{"compound": "K2PdS2", "space_group": "Immm", "method": "r2SCAN", "lattice thermal conductivity along a at 300 K by the Boltzmann equation in r2SCAN [W/(m K)]": 7.05, "lattice thermal conductivity along b at 300 K by the Boltzmann equation in r2SCAN [W/(m K)]": 1.95, "lattice thermal conductivity along c at 300 K by the Boltzmann equation in r2SCAN [W/(m K)]": 1.90, "free path beyond which half of the heat is carried at 300 K by the Boltzmann equation in r2SCAN [nm]": 14.5, "mean lattice thermal conductivity with one isotope of each element at 300 K by the Boltzmann equation in r2SCAN [W/(m K)]": 3.69, "share of the heat-carrying phonons' scattering that is by four-phonon collisions at 300 K by the Boltzmann equation in r2SCAN [%]": 14.2}
{"compound": "HgCrTeO6", "space_group": "C2/c", "method": "r2SCAN", "remark": "without scattering by spins", "lattice thermal conductivity along a at 300 K by the Boltzmann equation in r2SCAN [W/(m K)]": 4.19, "lattice thermal conductivity along b at 300 K by the Boltzmann equation in r2SCAN [W/(m K)]": 3.43, "lattice thermal conductivity along c at 300 K by the Boltzmann equation in r2SCAN [W/(m K)]": 1.65, "mean lattice thermal conductivity with one isotope of each element at 300 K by the Boltzmann equation in r2SCAN [W/(m K)]": 3.13, "lattice thermal conductivity in its best direction at 300 K by the Boltzmann equation in r2SCAN [W/(m K)]": 4.30}
{"compound": "Li4WO5", "space_group": "I4", "method": "r2SCAN", "lattice thermal conductivity along a at 300 K by the Boltzmann equation in r2SCAN [W/(m K)]": 3.57, "lattice thermal conductivity along b at 300 K by the Boltzmann equation in r2SCAN [W/(m K)]": 3.57, "lattice thermal conductivity along c at 300 K by the Boltzmann equation in r2SCAN [W/(m K)]": 5.16, "free path beyond which half of the heat is carried at 300 K by the Boltzmann equation in r2SCAN [nm]": 26.0, "mean lattice thermal conductivity with one isotope of each element at 300 K by the Boltzmann equation in r2SCAN [W/(m K)]": 4.12, "share of the heat-carrying phonons' scattering that is by four-phonon collisions at 300 K by the Boltzmann equation in r2SCAN [%]": 21.4}
{"compound": "Li2SrGeTe4", "space_group": "I-42m", "method": "r2SCAN+rVV10", "lattice thermal conductivity along a at 300 K by the Boltzmann equation in r2SCAN [W/(m K)]": 1.38, "lattice thermal conductivity along b at 300 K by the Boltzmann equation in r2SCAN [W/(m K)]": 1.38, "lattice thermal conductivity along c at 300 K by the Boltzmann equation in r2SCAN [W/(m K)]": 1.12, "free path beyond which half of the heat is carried at 300 K by the Boltzmann equation in r2SCAN [nm]": 15.3, "mean lattice thermal conductivity with one isotope of each element at 300 K by the Boltzmann equation in r2SCAN [W/(m K)]": 1.32, "share of the heat-carrying phonons' scattering that is by four-phonon collisions at 300 K by the Boltzmann equation in r2SCAN [%]": 11.8}
{"compound": "CsGaS2-mC16", "space_group": "C2/c", "method": "r2SCAN+rVV10", "lattice thermal conductivity along a at 300 K by the Boltzmann equation in r2SCAN [W/(m K)]": 1.20, "lattice thermal conductivity along b at 300 K by the Boltzmann equation in r2SCAN [W/(m K)]": 0.67, "lattice thermal conductivity along c at 300 K by the Boltzmann equation in r2SCAN [W/(m K)]": 3.82, "free path beyond which half of the heat is carried at 300 K by the Boltzmann equation in r2SCAN [nm]": 10.0, "mean lattice thermal conductivity with one isotope of each element at 300 K by the Boltzmann equation in r2SCAN [W/(m K)]": 1.77, "share of the heat-carrying phonons' scattering that is by four-phonon collisions at 300 K by the Boltzmann equation in r2SCAN [%]": 17.1}
{"compound": "Ba4OF6", "space_group": "P42/nmc", "method": "r2SCAN", "lattice thermal conductivity along a at 300 K by the Boltzmann equation in r2SCAN [W/(m K)]": 4.31, "lattice thermal conductivity along b at 300 K by the Boltzmann equation in r2SCAN [W/(m K)]": 4.31, "lattice thermal conductivity along c at 300 K by the Boltzmann equation in r2SCAN [W/(m K)]": 3.71, "free path beyond which half of the heat is carried at 300 K by the Boltzmann equation in r2SCAN [nm]": 53.7, "mean lattice thermal conductivity with one isotope of each element at 300 K by the Boltzmann equation in r2SCAN [W/(m K)]": 4.12, "share of the heat-carrying phonons' scattering that is by four-phonon collisions at 300 K by the Boltzmann equation in r2SCAN [%]": 5.9}
{"compound": "CaZn7O8", "space_group": "P3m1", "method": "r2SCAN", "lattice thermal conductivity along a at 300 K by the Boltzmann equation in r2SCAN [W/(m K)]": 12.64, "lattice thermal conductivity along b at 300 K by the Boltzmann equation in r2SCAN [W/(m K)]": 12.64, "lattice thermal conductivity along c at 300 K by the Boltzmann equation in r2SCAN [W/(m K)]": 13.66, "free path beyond which half of the heat is carried at 300 K by the Boltzmann equation in r2SCAN [nm]": 41.5, "mean lattice thermal conductivity with one isotope of each element at 300 K by the Boltzmann equation in r2SCAN [W/(m K)]": 13.64, "share of the heat-carrying phonons' scattering that is by four-phonon collisions in r2SCAN at 300 K [%]": 8.8}
{"compound": "B3 magnesium monosulfide", "method": "r2SCAN+rVV10", "lattice thermal conductivity along a at 300 K by the Boltzmann equation in r2SCAN [W/(m K)]": 41.91, "lattice thermal conductivity along b at 300 K by the Boltzmann equation in r2SCAN [W/(m K)]": 41.91, "lattice thermal conductivity along c at 300 K by the Boltzmann equation in r2SCAN [W/(m K)]": 41.91, "free path beyond which half of the heat is carried at 300 K by the Boltzmann equation in r2SCAN [nm]": 61.8, "mean lattice thermal conductivity with one isotope of each element at 300 K by the Boltzmann equation in r2SCAN [W/(m K)]": 44.27, "share of the heat-carrying phonons' scattering that is by four-phonon collisions at 300 K by the Boltzmann equation in r2SCAN [%]": 12.0}
{"compound": "cubic boron monoarsenide", "method": "r2SCAN+rVV10", "lattice thermal conductivity along a at 300 K by the Boltzmann equation in r2SCAN [W/(m K)]": 1432.56, "lattice thermal conductivity along b at 300 K by the Boltzmann equation in r2SCAN [W/(m K)]": 1432.56, "lattice thermal conductivity along c at 300 K by the Boltzmann equation in r2SCAN [W/(m K)]": 1432.56, "free path beyond which half of the heat is carried at 300 K by the Boltzmann equation in r2SCAN [nm]": 1294.6, "mean lattice thermal conductivity with one isotope of each element at 300 K by the Boltzmann equation in r2SCAN [W/(m K)]": 1682.49, "share of the heat-carrying phonons' scattering that is by four-phonon collisions in r2SCAN with dispersion forces at 300 K [%]": 24, "expt.": "thermal conductivity = 1320 W/(m K) (295 K), thermal conductivity = 1300 W/(m K) (zincblende, single crystal, 298 K, nearly defect-free)"}
{"compound": "orthorhombic distrontium silicide", "space_group": "Pnma", "method": "r2SCAN", "lattice thermal conductivity along a at 300 K by the Boltzmann equation in r2SCAN [W/(m K)]": 1.39, "lattice thermal conductivity along b at 300 K by the Boltzmann equation in r2SCAN [W/(m K)]": 1.65, "lattice thermal conductivity along c at 300 K by the Boltzmann equation in r2SCAN [W/(m K)]": 1.51, "free path beyond which half of the heat is carried at 300 K by the Boltzmann equation in r2SCAN [nm]": 15.8, "mean lattice thermal conductivity with one isotope of each element at 300 K by the Boltzmann equation in r2SCAN [W/(m K)]": 1.53, "share of the heat-carrying phonons' scattering that is by four-phonon collisions at 300 K by the Boltzmann equation in r2SCAN [%]": 9.4}
{"compound": "Ca4PdO6", "space_group": "R-3c", "method": "r2SCAN", "lattice thermal conductivity along a at 300 K by the Boltzmann equation in r2SCAN [W/(m K)]": 3.46, "lattice thermal conductivity along b at 300 K by the Boltzmann equation in r2SCAN [W/(m K)]": 3.46, "lattice thermal conductivity along c at 300 K by the Boltzmann equation in r2SCAN [W/(m K)]": 5.45, "free path beyond which half of the heat is carried at 300 K by the Boltzmann equation in r2SCAN [nm]": 13.7, "mean lattice thermal conductivity with one isotope of each element at 300 K by the Boltzmann equation in r2SCAN [W/(m K)]": 4.15, "share of the heat-carrying phonons' scattering that is by four-phonon collisions at 300 K by the Boltzmann equation in r2SCAN [%]": 9.0}
{"compound": "LiMn3Cl8", "space_group": "C2/m", "method": "r2SCAN+rVV10", "remark": "without scattering by electrons or spins", "lattice thermal conductivity along a at 300 K by the Boltzmann equation in r2SCAN [W/(m K)]": 1.93, "lattice thermal conductivity along b at 300 K by the Boltzmann equation in r2SCAN [W/(m K)]": 2.27, "lattice thermal conductivity along c at 300 K by the Boltzmann equation in r2SCAN [W/(m K)]": 1.24, "mean lattice thermal conductivity with one isotope of each element at 300 K by the Boltzmann equation in r2SCAN [W/(m K)]": 1.67, "lattice thermal conductivity in its best direction at 300 K by the Boltzmann equation in r2SCAN [W/(m K)]": 2.27}
{"compound": "CuZn2AlS4", "space_group": "I-42m", "method": "r2SCAN", "lattice thermal conductivity along a at 300 K by the Boltzmann equation in r2SCAN [W/(m K)]": 12.30, "lattice thermal conductivity along b at 300 K by the Boltzmann equation in r2SCAN [W/(m K)]": 12.30, "lattice thermal conductivity along c at 300 K by the Boltzmann equation in r2SCAN [W/(m K)]": 12.49, "free path beyond which half of the heat is carried at 300 K by the Boltzmann equation in r2SCAN [nm]": 279.2, "mean lattice thermal conductivity with one isotope of each element at 300 K by the Boltzmann equation in r2SCAN [W/(m K)]": 12.51, "share of the heat-carrying phonons' scattering that is by four-phonon collisions at 300 K by the Boltzmann equation in r2SCAN [%]": 13.1}
{"compound": "barium zinc oxide", "space_group": "P3121", "method": "r2SCAN", "lattice thermal conductivity along a at 300 K by the Boltzmann equation in r2SCAN [W/(m K)]": 2.72, "lattice thermal conductivity along b at 300 K by the Boltzmann equation in r2SCAN [W/(m K)]": 2.72, "lattice thermal conductivity along c at 300 K by the Boltzmann equation in r2SCAN [W/(m K)]": 3.16, "free path beyond which half of the heat is carried at 300 K by the Boltzmann equation in r2SCAN [nm]": 41.3, "mean lattice thermal conductivity with one isotope of each element at 300 K by the Boltzmann equation in r2SCAN [W/(m K)]": 2.88, "share of the heat-carrying phonons' scattering that is by four-phonon collisions at 300 K by the Boltzmann equation in r2SCAN [%]": 10.3}
{"compound": "chalcopyrite CdSiAs2", "space_group": "I-42d", "method": "r2SCAN", "lattice thermal conductivity along a at 300 K by the Boltzmann equation in r2SCAN [W/(m K)]": 7.91, "lattice thermal conductivity along b at 300 K by the Boltzmann equation in r2SCAN [W/(m K)]": 7.91, "lattice thermal conductivity along c at 300 K by the Boltzmann equation in r2SCAN [W/(m K)]": 7.14, "free path beyond which half of the heat is carried at 300 K by the Boltzmann equation in r2SCAN [nm]": 238.0, "mean lattice thermal conductivity with one isotope of each element at 300 K by the Boltzmann equation in r2SCAN [W/(m K)]": 7.77, "share of the heat-carrying phonons' scattering that is by four-phonon collisions at 300 K by the Boltzmann equation in r2SCAN [%]": 14.1}
{"compound": "ordered Ti2In0.5Al0.5N", "space_group": "P-3m1", "method": "r2SCAN", "remark": "without scattering by electrons; metallic, and in good metals electrons carry most of the heat; the lattice part leaves out scattering by electrons, so may be too high", "lattice thermal conductivity along a at 300 K by the Boltzmann equation in r2SCAN [W/(m K)]": 27.45, "lattice thermal conductivity along b at 300 K by the Boltzmann equation in r2SCAN [W/(m K)]": 27.45, "lattice thermal conductivity along c at 300 K by the Boltzmann equation in r2SCAN [W/(m K)]": 5.78, "mean lattice thermal conductivity with one isotope of each element at 300 K by the Boltzmann equation in r2SCAN [W/(m K)]": 21.36, "lattice thermal conductivity in its best direction at 300 K by the Boltzmann equation in r2SCAN [W/(m K)]": 27.45}
{"compound": "HfNF", "space_group": "P21/c", "method": "r2SCAN", "lattice thermal conductivity along a at 300 K by the Boltzmann equation in r2SCAN [W/(m K)]": 3.61, "lattice thermal conductivity along b at 300 K by the Boltzmann equation in r2SCAN [W/(m K)]": 6.52, "lattice thermal conductivity along c at 300 K by the Boltzmann equation in r2SCAN [W/(m K)]": 8.15, "free path beyond which half of the heat is carried at 300 K by the Boltzmann equation in r2SCAN [nm]": 8.0, "mean lattice thermal conductivity with one isotope of each element at 300 K by the Boltzmann equation in r2SCAN [W/(m K)]": 6.14, "share of the heat-carrying phonons' scattering that is by four-phonon collisions at 300 K by the Boltzmann equation in r2SCAN [%]": 8.5}
{"compound": "BaSrCoN2", "space_group": "C2/m", "method": "r2SCAN", "remark": "without scattering by spins", "lattice thermal conductivity along a at 300 K by the Boltzmann equation in r2SCAN [W/(m K)]": 2.19, "lattice thermal conductivity along b at 300 K by the Boltzmann equation in r2SCAN [W/(m K)]": 2.23, "lattice thermal conductivity along c at 300 K by the Boltzmann equation in r2SCAN [W/(m K)]": 1.97, "mean lattice thermal conductivity with one isotope of each element at 300 K by the Boltzmann equation in r2SCAN [W/(m K)]": 2.28, "lattice thermal conductivity in its best direction at 300 K by the Boltzmann equation in r2SCAN [W/(m K)]": 2.70}
{"compound": "Cu2HgSiTe3S", "space_group": "Cm", "method": "r2SCAN+rVV10", "lattice thermal conductivity along a at 300 K by the Boltzmann equation in r2SCAN [W/(m K)]": 1.52, "lattice thermal conductivity along b at 300 K by the Boltzmann equation in r2SCAN [W/(m K)]": 1.40, "lattice thermal conductivity along c at 300 K by the Boltzmann equation in r2SCAN [W/(m K)]": 1.27, "free path beyond which half of the heat is carried at 300 K by the Boltzmann equation in r2SCAN [nm]": 34.0, "mean lattice thermal conductivity with one isotope of each element at 300 K by the Boltzmann equation in r2SCAN [W/(m K)]": 1.34, "share of the heat-carrying phonons' scattering that is by four-phonon collisions at 300 K by the Boltzmann equation in r2SCAN [%]": 22.0}
{"compound": "Ba2Hf7O16", "space_group": "R-3", "method": "r2SCAN", "lattice thermal conductivity along a at 300 K by the Boltzmann equation in r2SCAN [W/(m K)]": 3.93, "lattice thermal conductivity along b at 300 K by the Boltzmann equation in r2SCAN [W/(m K)]": 3.93, "lattice thermal conductivity along c at 300 K by the Boltzmann equation in r2SCAN [W/(m K)]": 6.15, "free path beyond which half of the heat is carried at 300 K by the Boltzmann equation in r2SCAN [nm]": 30.5, "mean lattice thermal conductivity with one isotope of each element at 300 K by the Boltzmann equation in r2SCAN [W/(m K)]": 4.68, "share of the heat-carrying phonons' scattering that is by four-phonon collisions at 300 K by the Boltzmann equation in r2SCAN [%]": 7.0}
{"compound": "MgZn2S3", "space_group": "Cmc21", "method": "r2SCAN", "lattice thermal conductivity along a at 300 K by the Boltzmann equation in r2SCAN [W/(m K)]": 14.42, "lattice thermal conductivity along b at 300 K by the Boltzmann equation in r2SCAN [W/(m K)]": 15.49, "lattice thermal conductivity along c at 300 K by the Boltzmann equation in r2SCAN [W/(m K)]": 16.80, "free path beyond which half of the heat is carried at 300 K by the Boltzmann equation in r2SCAN [nm]": 286.1, "mean lattice thermal conductivity with one isotope of each element at 300 K by the Boltzmann equation in r2SCAN [W/(m K)]": 16.03, "share of the heat-carrying phonons' scattering that is by four-phonon collisions at 300 K by the Boltzmann equation in r2SCAN [%]": 10.1}
{"compound": "Al2(CN2)3", "space_group": "R-3c", "method": "r2SCAN", "lattice thermal conductivity along a at 300 K by the Boltzmann equation in r2SCAN [W/(m K)]": 12.31, "lattice thermal conductivity along b at 300 K by the Boltzmann equation in r2SCAN [W/(m K)]": 12.31, "lattice thermal conductivity along c at 300 K by the Boltzmann equation in r2SCAN [W/(m K)]": 18.45, "free path beyond which half of the heat is carried at 300 K by the Boltzmann equation in r2SCAN [nm]": 26.8, "mean lattice thermal conductivity with one isotope of each element at 300 K by the Boltzmann equation in r2SCAN [W/(m K)]": 14.37, "share of the heat-carrying phonons' scattering that is by four-phonon collisions at 300 K by the Boltzmann equation in r2SCAN [%]": 16.1}
{"compound": "ν-dysprosium orthoborate", "method": "r2SCAN", "lattice thermal conductivity along a at 300 K by the Boltzmann equation in r2SCAN [W/(m K)]": 3.53, "lattice thermal conductivity along b at 300 K by the Boltzmann equation in r2SCAN [W/(m K)]": 3.26, "lattice thermal conductivity along c at 300 K by the Boltzmann equation in r2SCAN [W/(m K)]": 3.59, "free path beyond which half of the heat is carried at 300 K by the Boltzmann equation in r2SCAN [nm]": 21.5, "mean lattice thermal conductivity with one isotope of each element at 300 K by the Boltzmann equation in r2SCAN [W/(m K)]": 3.24, "share of the heat-carrying phonons' scattering that is by four-phonon collisions at 300 K by the Boltzmann equation in r2SCAN [%]": 8.2}
{"compound": "ZrSbO4", "space_group": "P-1", "method": "r2SCAN", "lattice thermal conductivity along a at 300 K by the Boltzmann equation in r2SCAN [W/(m K)]": 2.30, "lattice thermal conductivity along b at 300 K by the Boltzmann equation in r2SCAN [W/(m K)]": 1.87, "lattice thermal conductivity along c at 300 K by the Boltzmann equation in r2SCAN [W/(m K)]": 1.89, "free path beyond which half of the heat is carried at 300 K by the Boltzmann equation in r2SCAN [nm]": 10.4, "mean lattice thermal conductivity with one isotope of each element at 300 K by the Boltzmann equation in r2SCAN [W/(m K)]": 2.04, "share of the heat-carrying phonons' scattering that is by four-phonon collisions at 300 K by the Boltzmann equation in r2SCAN [%]": 18.4}
{"compound": "K3Cu3P2", "space_group": "R-3m", "method": "r2SCAN", "lattice thermal conductivity along a at 300 K by the Boltzmann equation in r2SCAN [W/(m K)]": 1.25, "lattice thermal conductivity along b at 300 K by the Boltzmann equation in r2SCAN [W/(m K)]": 1.25, "lattice thermal conductivity along c at 300 K by the Boltzmann equation in r2SCAN [W/(m K)]": 1.06, "free path beyond which half of the heat is carried at 300 K by the Boltzmann equation in r2SCAN [nm]": 11.3, "mean lattice thermal conductivity with one isotope of each element at 300 K by the Boltzmann equation in r2SCAN [W/(m K)]": 1.19, "share of the heat-carrying phonons' scattering that is by four-phonon collisions at 300 K by the Boltzmann equation in r2SCAN [%]": 25.9}
{"compound": "Cs2SiAs2", "space_group": "Ibam", "method": "r2SCAN", "lattice thermal conductivity along a at 300 K by the Boltzmann equation in r2SCAN [W/(m K)]": 0.54, "lattice thermal conductivity along b at 300 K by the Boltzmann equation in r2SCAN [W/(m K)]": 0.39, "lattice thermal conductivity along c at 300 K by the Boltzmann equation in r2SCAN [W/(m K)]": 2.16, "free path beyond which half of the heat is carried at 300 K by the Boltzmann equation in r2SCAN [nm]": 9.6, "mean lattice thermal conductivity with one isotope of each element at 300 K by the Boltzmann equation in r2SCAN [W/(m K)]": 1.04, "share of the heat-carrying phonons' scattering that is by four-phonon collisions at 300 K by the Boltzmann equation in r2SCAN [%]": 10.3}
{"compound": "CaFe2O4-type BaLa2O4", "method": "r2SCAN", "lattice thermal conductivity along a at 300 K by the Boltzmann equation in r2SCAN [W/(m K)]": 1.49, "lattice thermal conductivity along b at 300 K by the Boltzmann equation in r2SCAN [W/(m K)]": 2.73, "lattice thermal conductivity along c at 300 K by the Boltzmann equation in r2SCAN [W/(m K)]": 1.34, "free path beyond which half of the heat is carried at 300 K by the Boltzmann equation in r2SCAN [nm]": 11.7, "mean lattice thermal conductivity with one isotope of each element at 300 K by the Boltzmann equation in r2SCAN [W/(m K)]": 1.86, "share of the heat-carrying phonons' scattering that is by four-phonon collisions at 300 K by the Boltzmann equation in r2SCAN [%]": 17.9}
{"compound": "SrAs2O6", "space_group": "P-31m", "method": "r2SCAN", "lattice thermal conductivity along a at 300 K by the Boltzmann equation in r2SCAN [W/(m K)]": 16.30, "lattice thermal conductivity along b at 300 K by the Boltzmann equation in r2SCAN [W/(m K)]": 16.30, "lattice thermal conductivity along c at 300 K by the Boltzmann equation in r2SCAN [W/(m K)]": 6.77, "free path beyond which half of the heat is carried at 300 K by the Boltzmann equation in r2SCAN [nm]": 29.3, "mean lattice thermal conductivity with one isotope of each element at 300 K by the Boltzmann equation in r2SCAN [W/(m K)]": 13.18, "share of the heat-carrying phonons' scattering that is by four-phonon collisions at 300 K by the Boltzmann equation in r2SCAN [%]": 4.6}
{"compound": "zinc-blende aluminium arsenide", "space_group": "F-43m", "method": "r2SCAN", "lattice thermal conductivity along a at 300 K by the Boltzmann equation in r2SCAN [W/(m K)]": 102.14, "lattice thermal conductivity along b at 300 K by the Boltzmann equation in r2SCAN [W/(m K)]": 102.14, "lattice thermal conductivity along c at 300 K by the Boltzmann equation in r2SCAN [W/(m K)]": 102.14, "free path beyond which half of the heat is carried at 300 K by the Boltzmann equation in r2SCAN [nm]": 413.7, "mean lattice thermal conductivity with one isotope of each element at 300 K by the Boltzmann equation in r2SCAN [W/(m K)]": 102.14, "share of the heat-carrying phonons' scattering that is by four-phonon collisions at 300 K by the Boltzmann equation in r2SCAN [%]": 17.8, "expt.": "thermal conductivity = 0.91 W/(cm K) (zincblende, 300 K), thermal conductivity = 0.8 W/(cm K), or 80 W/(m K) (zincblende)"}
{"compound": "Cu2ZnSiSe4", "space_group": "Pmn21", "method": "r2SCAN", "lattice thermal conductivity along a at 300 K by the Boltzmann equation in r2SCAN [W/(m K)]": 4.98, "lattice thermal conductivity along b at 300 K by the Boltzmann equation in r2SCAN [W/(m K)]": 4.22, "lattice thermal conductivity along c at 300 K by the Boltzmann equation in r2SCAN [W/(m K)]": 5.42, "free path beyond which half of the heat is carried at 300 K by the Boltzmann equation in r2SCAN [nm]": 163.8, "mean lattice thermal conductivity with one isotope of each element at 300 K by the Boltzmann equation in r2SCAN [W/(m K)]": 4.92, "share of the heat-carrying phonons' scattering that is by four-phonon collisions in r2SCAN at 300 K [%]": 12.8}
{"compound": "Sc2SiSe", "space_group": "Cmcm", "method": "r2SCAN", "remark": "without scattering by electrons; metallic, and in good metals electrons carry most of the heat; the lattice part leaves out scattering by electrons, so may be too high", "lattice thermal conductivity along a at 300 K by the Boltzmann equation in r2SCAN [W/(m K)]": 18.21, "lattice thermal conductivity along b at 300 K by the Boltzmann equation in r2SCAN [W/(m K)]": 5.54, "lattice thermal conductivity along c at 300 K by the Boltzmann equation in r2SCAN [W/(m K)]": 19.10, "mean lattice thermal conductivity with one isotope of each element at 300 K by the Boltzmann equation in r2SCAN [W/(m K)]": 14.98, "lattice thermal conductivity in its best direction at 300 K by the Boltzmann equation in r2SCAN [W/(m K)]": 19.10}
{"compound": "CaBi2O6", "space_group": "P-31m", "method": "r2SCAN", "lattice thermal conductivity along a at 300 K by the Boltzmann equation in r2SCAN [W/(m K)]": 8.21, "lattice thermal conductivity along b at 300 K by the Boltzmann equation in r2SCAN [W/(m K)]": 8.21, "lattice thermal conductivity along c at 300 K by the Boltzmann equation in r2SCAN [W/(m K)]": 3.73, "free path beyond which half of the heat is carried at 300 K by the Boltzmann equation in r2SCAN [nm]": 35.6, "mean lattice thermal conductivity with one isotope of each element at 300 K by the Boltzmann equation in r2SCAN [W/(m K)]": 6.74, "share of the heat-carrying phonons' scattering that is by four-phonon collisions at 300 K by the Boltzmann equation in r2SCAN [%]": 4.3}